DFT results

formula & space group & case & measured & method & remark & theoretical smallest direct gap [eV] \\
\hline
Tl2GeF6 & Fm-3m & - & - & HSEsol & - & 5.910 \\
V₂Se₃ & P2₁/m & (010) face, film 9.8 angstroms in thickness & - & r2SCAN & - & 0.276 \\
Be2H3BO5 & P1 & - & - & HSE12s & - & 8.016 \\
CaAuAs & P6₃mc & - & - & HSE06 & doubtful: the k-points may have missed a band edge, or a crossing of bands & 0.339 \\
CaTlI₃ & P2₁/m & two-dimensional (2D) nanosheet, layer count 1 & - & vdW-DF-cx & - & 3.370 \\
BeZn4S3Te2 & R3m & (11-20) surface, 5.9 Å film & - & PBEsol & - & 1.653 \\
RbVO₃ & Pbcm & (010) face, film 11.3 angstroms in thickness & bulk RbVO3 (Pbcm): band gap = 3.1 eV (powder, 295 K, diffuse reflectance) & HSE06 & doubtful: the run may have ended in a false, metastable or unconverged electronic or spin state & 4.604 \\
PtS₂ & P6₃mc & two-dimensional (2D) nanosheet, 4-layer & - & sX-LDA & - & 1.491 \\
MoSeTe & Pnnm & two-dimensional (2D) nanosheet, layer count 1 & - & HSEsol & - & 1.827 \\
CuSiAsS & R3m & (11-20) face, film 7.5 angstroms in thickness & - & LDA & - & 0.779 \\
Cd₂HgSSe₂ & Cmc2₁ & (110) face, film 12.8 angstroms in thickness & - & PBEsol & - & 1.054 \\
Ti2Sn3S4Se6 & Cm & sheet, 2 layers & - & r2SCAN+D3(BJ) & - & 0.713 \\
Ba₂SrSn₂Sb₄ & C2/m & (010) face, film 5.3 angstroms in thickness & - & HSE06 & - & 0.504 \\
BeHgZnTe₃ & Imm2 & (010) face, film 4.3 angstroms in thickness & - & MS1 & - & 1.658 \\
RbAlSbH & R3m & (11-20) face, film 13.1 angstroms in thickness & - & LDA & - & 1.237 \\
InAl₂BAs₄ & R3m & (11-20) face, film 3.9 angstroms in thickness & - & r2SCAN & - & 1.944 \\
pyrite-type LiO₂ & - & (001) face, film 9.6 angstroms in thickness & - & HSE06 & - & 1.846 \\
Sr₂CaBN₃ & P4/mmm & (110) face, film 13.0 angstroms in thickness & - & HISS & - & 1.869 \\
CaZnGe & P63/mmc & (11-20) surface, 4.2 Å film & - & HSE12 & - & 0.402 \\
Rb₂PoBr₆ & Fm-3m & (111) face, film 12.5 angstroms in thickness & - & r2SCAN & - & 3.029 \\
LaSeO₃F & P2₁/m & (010) face, film 14.7 angstroms in thickness & - & HSE06 & doubtful: the cells may differ in a second way, such as a distortion that only some of them made, so their differences needn't come from the stated change & 5.635 \\
Sb₆SeTe₈ & C2/m & two-dimensional (2D) nanosheet, 2-layer & - & TASK & - & 0.870 \\
Ba2SrCl6 & Immm & (110) surface, 8.2 Å film & - & HSE06 & - & 6.541 \\
Hg₂ZnTe₃ & I-4m2 & (100) face, film 11.2 angstroms in thickness & - & PBEsol+D3 & - & 0.648 \\